Calculated properties

Calculations on BaCu2O2 (barium copper oxide) (space group I41/amd, tetragonal) with DFT-PBEsol yield a formation energy of -1.37 eV per atom.
Calculations on Tl3(CO3)F (space group P63/m, hexagonal) with DFT-r2SCAN yield a formation energy of -1.39 eV per atom.
With r2SCAN+rVV10, we obtain for Hf4AlP (hafnium aluminum phosphide) (space group I422, tetragonal) a formation energy of -0.77 eV per atom.
Calculations on CePtBi (space group F-43m) with DFT-r2SCAN yield a formation energy of -1.12 eV per atom.
With r2SCAN+U, we obtain for Cu20TaO12(AsO4)7 (space group P1) a formation energy of -1.16 eV per atom.
With r2SCAN+rVV10, we obtain for Li9SrPd3 intermetallic (space group C2/m, monoclinic) a formation energy of -0.23 eV per atom.
Calculations on InAsTe3 (space group Cm, monoclinic) with DFT-r2SCAN yield a formation energy of -0.12 eV per atom.
With DFT-r2SCAN, we obtain for LaZn11 intermetallic (space group I41/amd, tetragonal) a formation energy of -0.27 eV per atom. Experiment gives LaZn11 (I41/amd) a formation enthalpy of -0.2218 eV/atom (powder, 298 K, solution calorimetry in liquid tin).
Calculations on CsSnTeSe2 (space group P-1, triclinic) with r2SCAN+rVV10 yield a formation energy of -0.74 eV per atom.
With DFT-r2SCAN, we obtain for HfZrRh2 intermetallic (space group Cmcm, orthorhombic) a formation energy of -0.93 eV per atom.
Calculations on Ca2CdO3 (calcium cadmium oxide) (space group Cmcm, orthorhombic) with DFT-HSE06 yield a formation energy of -2.30 eV per atom.
Calculations on Cu3SiTe4 (space group I-42m, tetragonal) with r2SCAN+rVV10 yield a formation energy of -0.12 eV per atom.